DFT results

PBE+U predicts that Ca2VTaO6 (No. 11) has a largest spin moment on one atom of 1.840 μB.
r2SCAN predicts that Sr3V4O9 (C2) has a largest spin moment on one atom of 1.840 μB.
In experiments on K2ReCl6 (Fm-3m), the ordered moment is 2.6 μB (for Re, neutron diffraction). PBE predicts that antifluorite K2ReCl6 has a largest spin moment on one atom of 2.310 μB.
Experiment gives BaCoSO (Cmcm) an ordered moment of 2.75 μB (for Co, at 3.5 K, by neutron diffraction, on a powder). PBEsol+U gives BaCoSO (Cmcm) (+1% biaxial strain in the (100) plane) a largest spin moment on one atom of 2.617 μB.
PBE+U gives CrAl3O6 (R3) a largest spin moment on one atom of 2.836 μB.
Measurements on unstrained CoF2 (rutile, P42/mnm) find an ordered moment of 2.57 μB (powder, for Co, neutron diffraction). r2SCAN gives CoF2 (No. 136) ((001) plane strained biaxially by -1.2%) a largest spin moment on one atom of 2.741 μB, an energy relative to the unstrained cell of 2.063 meV/atom and a mean in-plane stress, positive in tension of -1.939 GPa.
r2SCAN gives FePtGe2 (P21) (+2.4% biaxial strain in the (001) plane, other dimensions held) a largest spin moment on one atom of 2.487 μB.
PBEsol predicts that Nd2O2Se (No. 164) has a largest spin moment on one atom of 2.831 μB.